Calculated properties

Within LDA, NaNCO (space group R3m) is found to have a cell volume per atom of 12.9 A^3/atom. In experiments on it, the volume is 13.93 Å³/atom (diffraction).
Within PW91, rock-salt lithium bromide (external pressure of 3 GPa) is found to have a cell volume per atom of 19.0 A^3/atom. Experimentally, LiBr (Fm-3m) at ambient pressure has a volume of 20.81 Å³/atom (diffraction).
Within PBEsol, Na$_2$Li$_2$OSe (space group R3m) is found to have a cell volume per atom of 16.5 A^3/atom.
intermetallic TaW$_2$Mo (space group Pmmm) was studied in LDA, where its cell volume per atom equals 15.6 A^3/atom.
intermetallic Ag$_3$Cu$_3$Sn$_2$ (space group Pm) was studied in PET-OMAD-S (machine-learned potential), where its cell volume per atom equals 16.1 A^3/atom.
niobium carbide (space group F$\bar{4}$3m) (+1.5% uniaxial deformation along [111]) was studied in PBEsol, where its cell volume per atom equals 13.9 A^3/atom. When unstrained NbC (Fm-3m) is measured, the volume is 11.16 Å³/atom (diffraction).
Within PBEsol, NbWO$_4$ (niobium tungsten oxide) (space group Cmmm) (external pressure of 2 GPa) is found to have a cell volume per atom of 11.2 A^3/atom.
Within revPBE, Ga$_3$AlSb$_4$ (gallium aluminum antimonide) (space group P3m1) is found to have a cell volume per atom of 30.7 A^3/atom.
CsCdBr3 (space group P63/mmc) was studied in PET-OMAD-S (machine-learned potential), where its cell volume per atom equals 33.7 A^3/atom. When CsCdBr3 (P63mc) is measured, the volume is 34.87 Å³/atom (293 K, diffraction).
intermetallic Mn$_2$FeCo (space group Immm) was studied in PET-OMat-S (machine-learned potential), where its cell volume per atom equals 11.2 A^3/atom.
Within MACE-MPA-0 (machine-learned potential), cubic CuRh$_2$O$_4$ (external pressure of 3 GPa) is found to have a cell volume per atom of 11.2 A^3/atom. In experiments on CuRh2O4 (I41/amd) at ambient pressure, the volume is 10.76 Å³/atom (295 K, diffraction).
SrAl6HfO12 (space group C2) (-1.5% biaxial strain in the (001) plane) was studied in PBE, where its cell volume per atom equals 12.4 A^3/atom.
intermetallic RuAl$_2$ (space group I4/mmm) (+0.5% (001) biaxial strain) was studied in optB88-vdW, where its cell volume per atom equals 14.4 A^3/atom.
Within PBEsol, Ca$_3$Cu$_2$O$_4$Cl$_2$ (space group I4/mmm) is found to have a cell volume per atom of 14.0 A^3/atom.
CdZnTe2 (space group Pmc21) was studied in PBE, where its cell volume per atom equals 32.8 A^3/atom.
intermetallic InAuCu (space group Imma) was studied in PBE, where its cell volume per atom equals 18.2 A^3/atom.